{"formula": "CaAgAs", "sg": "P-62m", "experiment": "Debye temperature 278 K (single crystal, calorimetric, low-temperature Cp/T fit with T^3 and T^5 terms)", "xc": "SevenNet-l3i5 (machine-learned potential)", "Debye temperature from elastic constants [K]": 261.6}
{"formula": "Sr4CaS5", "sg": "I4/mmm", "xc": "WC", "Debye temperature from elastic constants [K]": 357.2}